r2SCAN meta-GGA predicts that monoclinic Mg32Rh31InSi32 (space group No. 8) has a volume per atom of 15 A^3/atom.

HSE06 hybrid DFT gives monoclinic ScWN3 (space group No. 15) a calculated E_gap of 2.9 eV.

DD-r2SCANH with spin-orbit coupling predicts that BaBi2O6 (space group P-31m) has a calculated E_gap of 3.8 eV. Experiment gives BaBi2O6 (P-31m) an optical gap of 2.6 eV (diffuse reflectance).

PET-MAD, by classical dynamics at 300 K predicts that TiPd4In3 (space group I4/mmm) (temperature: 1200) has a linear expansion coefficient α at 300 K from uMLIP molecular dynamics of 14.7 10⁻⁶/K.

r2SCAN meta-GGA predicts that L10 MnAl has a calculated density of 4.87 g/cm³, a signed distance to the hull of all other phases (positive above) of -67 meV atom⁻¹ and an electronic DOS g(E_F) of 0.36 per eV per atom. When MnAl (τ (L1_0), P4/mmm) is measured, the density is 5.2 g/cm³.

r2SCAN meta-GGA gives tetragonal DyCu2Ge2 (space group No. 139) an E_form of -0.6 eV/atom.

r2SCAN+rVV10 gives the (010) surface plane of orthorhombic Tl2SnTe3 (space group No. 62) an E_vac − E_VBM of 4.2 eV.

r2SCAN meta-GGA predicts that orthorhombic Zr3SnO8 (space group No. 65) has an E_form of -3.2 eV/atom.

r2SCAN+rVV10 predicts that triclinic Ti4GeSi7 (space group No. 2) has a volume per atom of 14 A^3/atom.

r2SCAN+U gives the (20-1) surface plane of monoclinic VP2O7 (space group No. 15) a specific surface energy of 0.8 J/m2.

r2SCAN+rVV10 predicts that Ca2LaTaO6 (space group Pc) has a volume per atom of 14 A^3/atom.

r2SCAN meta-GGA gives ScMo (space group Pm-3m) a magnetic moment per atom of 0.0 μB per atom.

r2SCAN meta-GGA predicts that karrooite (MgTi2O5) (space group No. 63) has an elongation of the Wulff polyhedron of 1.14, a flatness of the equilibrium crystal shape of 1, a Wulff area ratio A_{hkl}/A_total for the dominant form of 51 %, a weighted surface energy of the Wulff shape of 0.90 J/m2, a ΔE_f (5 nm particle) of -3.206 eV/atom and a sphericity of the Wulff shape of 0.86.

r2SCAN meta-GGA predicts that orthorhombic Sc4CoPt3 (space group No. 47) has a magnetic moment per atom of 0.0 μB per atom.

r2SCAN+rVV10 gives monoclinic Hg24Cd7TiSe32 (space group No. 8) a shear modulus G of 12 GPa and a Young's modulus (Y) of 33 GPa.

r2SCAN+U gives orthorhombic BaTb2NiO5 (space group No. 71) a volume per atom of 14 A^3/atom. Measurements on it find a volume of 13.90 Å³/atom (diffraction).